DFT results

[MACE-MPA-0 (machine-learned potential)] tetragonal Al2 N1 P1 (space group P4̄m2): Hill shear modulus = 52.55 GPa, Hill-averaged Young's modulus = 138.5 GPa, stiffness matrix element C11 = 180.9 GPa, stiffness matrix element C12 = 79.01 GPa, stiffness matrix element C13 = 111.4 GPa, stiffness matrix element C33 = 178.4 GPa
[r2SCAN+rVV10] monoclinic Fe1 P1 S3 (space group C2/m) (remark: not the ground state): maximum spin magnetic moment on a single atom = 3.423 μB; vs measured: ordered moment = 4.52 μB (monoclinic layered, single crystal, for Fe, 2 K, single-crystal neutron diffraction)
[PBE+U] FeReO5 (space group P4/n): net magnetization = 0.00 μB per atom
[LAK] Te2 W1, isolated sheet: CBM depth below vacuum = 3.60 eV
[PET-OMat-S (machine-learned potential)] O2 Rh1, isolated sheet (remark: without LO-TO splitting): maximum zone-center phonon frequency (no LO-TO splitting) = 510 1/cm
[GFN1-xTB (tight binding)] InGa3P4 (space group Cm): cell volume per atom = 23.1 Å^3/atom
[PET-OMAD-S (machine-learned potential)] ReO3-type WO₃, uniaxial strain ε = -2% along [110]: lowest optical phonon frequency at Γ (imaginary shown as negative) = -204.2 1/cm
[MACE-MPA-0 (machine-learned potential)] rhombohedral Li2 Nb1 O6 Ta1 (space group R3̄), uniaxial strain ε = +2% along [112̄0]: cell volume per atom = 11.1 Å^3/atom
[DFT (PBE)] Bi2 Br1 Cl4 I1, isolated sheet, biaxial strain ε∥ = +1%: hole eff. mass (directional harmonic avg.) = 2.989 m0
[DFT (PBE)] hexagonal Ag1 B2 Fe3 (space group P6₄22): maximum spin magnetic moment on a single atom = 2.390 μB
[MACE-MPA-0 (machine-learned potential)] rhombohedral Fe6 Ge3 Li1 Si1 (space group R3m) (remark: without LO-TO splitting): maximum zone-center phonon frequency (no LO-TO splitting) = 462 1/cm
[SCAN] orthorhombic C2 Ge1 Re4 Si1 Y2 (space group Amm2), at p = 12 GPa: density of electronic states g(E) within roughly 0.2 eV on either side of the Fermi level = 0.445 states/eV per atom